## HfGeO₄ [No. 141]
the Bethe-Salpeter equation (on r²SCAN's bands) results
binding energy of the lowest singlet exciton by the Bethe-Salpeter equation: 0.457 eV
best-polarised oscillator strength of the first bright exciton: 3.0 per nm³
total oscillator strength of the first bright exciton: 2.01 per nm³
separation of the lowest singlet from the first that isn't dark: 232 meV
height of the first bright exciton above the lowest singlet: 232 meV

## Zn₂NI [No. 62]
G0W0 with spin-orbit coupling results
computed band gap: 3.18 eV

## Co₆Ge₂B(011) [No. 38]
r2SCAN results
surface energy: 1.51 J/m²

## BiInTe [No. 156]
r²SCAN+rVV10 results
density: 6.91 g/cm³
energy above competing phases: 37 meV/atom
cohesive energy: 2.83 eV/atom
states at Fermi level: 0.05 per eV per atom

## RbHg₂In₄(130) [No. 65]
r²SCAN+rVV10 results
work function: 3.58 eV

## Y₂Mo₂Si₂C [No. 12]
r2SCAN results
formation energy: -0.67 eV per atom

## SrAg₂GeTe₄(001) [No. 23]
r2SCAN results
surface energy: 0.28 J/m²

## chalcopyrite CuGaTe₂, temperature: 300
HSE06 results
lattice thermal conductivity in its best direction at 300 K by the Boltzmann equation in HSE06: 10.23 W/(m K)
mean lattice thermal conductivity with one isotope of each element at 300 K by the Boltzmann equation in HSE06: 10.06 W/(m K)
share of the heat-carrying phonons' scattering that is by four-phonon collisions at 300 K by the Boltzmann equation in HSE06: 15.3 %
free path beyond which half of the heat is carried at 300 K by the Boltzmann equation in HSE06: 160.8 nm
lattice thermal conductivity along a at 300 K by the Boltzmann equation in HSE06: 9.71 W/(m K)
lattice thermal conductivity along b at 300 K by the Boltzmann equation in HSE06: 9.71 W/(m K)
experiment: thermal conductivity = 6.7 W/(m K) (300 K, less the electrons' part, lattice part)

## Hg₂ZnS₃ [No. 36], temperature: 300, bands: hse06, carriers: electrons, doping: 18
strained cells' levels (r²SCAN, without spin-orbit coupling) results
electrons' deformation potential: 5.0 eV

## Hf₂VAl₃ [No. 194]
r2SCAN results
volume: 17.4 Å³ per atom

## CdGaPS [No. 29], temperature: 300
r2SCAN results
lattice thermal conductivity along c at 300 K by the Boltzmann equation in r2SCAN: 12.10 W/(m K)

## MgIn₂GeN₄ [No. 121]
HSE06 with spin-orbit coupling where it matters, at 300 K results
density-of-states mass of the electrons in HSE06: 0.17 mₑ